| formula | symmetry | case | functional | result | measured |
|---|---|---|---|---|---|
| (100)-oriented rutile VO2 surface | - | film 4.6 angstroms in thickness | PBE | near-Fermi-level density of states (DOS, window half-width ≈ 0.2 eV) 0.405 states/eV per atom; near-E_F spin polarization 99.98 %; highest spin magnetic moment among all atomic sites 0.796 μB | - |
| (010)-oriented yellow-phase CsPbI3 surface | - | film 9.5 angstroms in thickness | PBEsol | valence band maximum below the vacuum level 5.67 eV | CsPbI3 (orthorhombic perovskite, Pnma): ionisation energy 6.25 eV (film, UPS with fitted band onset) |
| In2Ga2AsN3 | Fmm2 | - | PET-OMAD-S (machine-learned potential) | Hill shear modulus 52.97 GPa; Hill-averaged Young's modulus 138.1 GPa; highest phonon frequency at q = 0 for the cell used in the calculation 557.2 cm^-1; ΔH_mix relative to InGaAs2 (P-4m2) and InGaN2 (P-4m2) 156.3 meV/atom | - |
| (100)-oriented Ge1 Si1 surface | C2/c | 9.6-Å-thick slab passivated with hydrogen | HSE06@PBE | calculated bandgap energy 1.68 eV | Si0.5Ge0.5 (alloy, amorphous): optical gap 1.45 eV (film, hydrogenated a-Si,Ge:H, about 50 at.% Ge, glow discharge, Tauc plot) |